Computed values

[PBE] β-K2CO3: mean atomic volume = 16.4 Å³ per atom; vs experiment: K2CO3 (P21/c): volume 15.66 Å³/atom (diffraction)
[PBE] PdNi4Si10 (space group Immm): mean atomic volume = 14.0 Å³ per atom
[PET-OMAD-S (machine-learned potential)] LiNbO3-type ZnTiO3 (space group R3c), +1.5% uniaxial strain parallel to [1-100]: mean atomic volume = 10.2 Å³ per atom
[PBE] ScBAl2N4 (space group P-42m): mean atomic volume = 10.3 Å³ per atom
[PBEsol] ordered Si0.375Ge0.625 (space group Cm): mean atomic volume = 21.8 Å³ per atom
[PBEsol] MoCo3 (space group Pm-3m): mean atomic volume = 11.1 Å³ per atom; vs experiment: MoCo3 (P63/mmc): volume 11.69 Å³/atom (diffraction)
[MACE-MPA-0 (machine-learned potential)] Ag4WO4 (space group I4/mmm): mean atomic volume = 15.0 Å³ per atom
[rev-vdW-DF2] Sn2Cd2SSe3 (space group Pm), at 2 GPa: mean atomic volume = 23.9 Å³ per atom
[PET-OMat-S (machine-learned potential)] ordered Sn0.125Ge0.25Si0.625 (space group P3m1): mean atomic volume = 22.9 Å³ per atom
[PBEsol] GaInAl2N4 (space group P4/mmm), external pressure of 8 GPa: mean atomic volume = 9.5 Å³ per atom
[r2SCAN] Pt2GeSi (space group Pmma), +2% biaxial strain in the (001) plane: mean atomic volume = 15.7 Å³ per atom
[SevenNet-l3i5 (machine-learned potential)] AgLaNCl (space group R3m): mean atomic volume = 21.1 Å³ per atom
[PBEsol] B31 NiSi: mean atomic volume = 11.8 Å³ per atom; vs experiment: volume 12.15 Å³/atom (diffraction)
[rVV10] tetragonal CsO2 (space group I4/mmm), -3.6% biaxial strain in the (001) plane: mean atomic volume = 21.1 Å³ per atom; vs experiment: unstrained CsO2 (I4/mmm): volume 24.55 Å³/atom (diffraction)
[PET-MAD-S 1.6 (machine-learned potential)] CsAlBrF2 (space group Imm2): mean atomic volume = 28.2 Å³ per atom
[PBEsol] ZrOS (space group P213), +0.75% biaxial strain in the (001) plane: mean atomic volume = 15.4 Å³ per atom; vs experiment: unstrained ZrOS (P213): volume 15.40 Å³/atom (diffraction)